{"compound": "Co3Pd", "space_group": "No. 123", "method": "PET-OMat-S (machine-learned potential)", "ΔE_f [eV per atom]": 0.0}
{"compound": "ScInO3", "space_group": "R32", "method": "PBEsol", "ΔE_f [eV per atom]": -2.6}
{"compound": "SnWO5", "space_group": "No. 31", "method": "PBEsol", "ΔE_f [eV per atom]": -1.9}
{"compound": "RuCo", "space_group": "No. 156", "method": "BLYP", "remark": "doubtful: it includes the strain energy of another functional's geometry", "ΔE_f [eV per atom]": 0.2}
{"compound": "YInN2", "space_group": "No. 65", "method": "LDA", "remark": "doubtful: it includes the strain energy of another functional's geometry", "ΔE_f [eV per atom]": -1.1}
{"compound": "Co8Zn5B4", "space_group": "No. 65", "method": "PBE", "ΔE_f [eV per atom]": -0.2}
{"compound": "KCdSb", "space_group": "No. 186", "method": "PBEsol", "ΔE_f [eV per atom]": -0.3}
{"compound": "NbTi3Si2Ge2", "space_group": "Pmmm", "method": "r2SCAN", "ΔE_f [eV per atom]": -0.4}
{"compound": "Cu2NiSn", "space_group": "Fm-3m", "method": "PBE", "ΔE_f [eV per atom]": 0.0, "lab value": "Cu2NiSn (alloy, Fm-3m): formation enthalpy -56.39 kJ/mol (298 K, tin solution drop calorimetry)"}
{"compound": "TaVN2", "space_group": "No. 174", "method": "PBE", "remark": "doubtful: it includes the strain energy of another functional's geometry", "ΔE_f [eV per atom]": -1.1}
{"compound": "GeAl2O4", "space_group": "Fd-3m", "method": "PBE", "remark": "doubtful: it includes the strain energy of another functional's geometry", "ΔE_f [eV per atom]": -2.2}
{"compound": "ZrTa2Nb3N6", "space_group": "No. 8", "method": "vdW-DF-cx", "remark": "doubtful: it includes the strain energy of another functional's geometry", "ΔE_f [eV per atom]": -1.7}
{"compound": "NbNF", "space_group": "No. 65", "method": "PBE", "remark": "doubtful: it includes the strain energy of another functional's geometry", "ΔE_f [eV per atom]": -1.6}
{"compound": "HfCSi4N8", "space_group": "No. 6", "method": "r2SCAN+rVV10", "remark": "doubtful: it includes the strain energy of another functional's geometry", "ΔE_f [eV per atom]": -0.8}
{"compound": "HfWO5", "space_group": "No. 9", "method": "WC", "remark": "doubtful: it includes the strain energy of another functional's geometry", "ΔE_f [eV per atom]": -2.7}
{"compound": "NbCo2Pt", "space_group": "P4/mmm", "method": "SevenNet-0 (machine-learned potential)", "ΔE_f [eV per atom]": -0.3}